Computed values

| crystal | symmetry | method | remark | ΔH_f [eV atom⁻¹] | observed |
|---|---|---|---|---|---|
| CsN2 | I4/mmm | MACE-MPA-0 (machine-learned potential) | - | -0.25 | - |
| VTi2CN2 | I4mm | GGA-PBE | doubtful: it includes the strain energy of another functional's geometry | -1.22 | - |
| NaCl-type MgSe | - | GGA-PBE | - | -1.24 | formation enthalpy -272 kJ/mol (NaCl type (B1), 298 K) |
| Ni2CaP2 | I4/mmm | MS2 | doubtful: it includes the strain energy of another functional's geometry | -0.76 | - |
| layered perovskite MgK2F4 | - | GGA-PBEsol | - | -3.14 | - |
| ordered In0.25Al0.75P | P-4m2 | rSCAN | doubtful: it includes the strain energy of another functional's geometry | -0.66 | - |
| CuScS2 | P3m1 | BLYP | - | -1.45 | - |
| Zn5La | P6/mmm | optB88-vdW | - | -0.33 | formation enthalpy -188.4 kJ/mol (powder, 298 K, solution calorimetry in liquid tin) |
| CsCl-type AuMg | - | GGA-PBE | - | -0.62 | - |
| OsSe2 | Pa-3 | GGA-PBE | - | -0.18 | formation enthalpy -120.1 kJ/mol (298.15 K) |
| Mo2NbB6 | R-3m | GGA-PBE | - | -0.46 | - |
| chalcopyrite AlAgTe2 | - | DFT-LDA | - | -0.28 | - |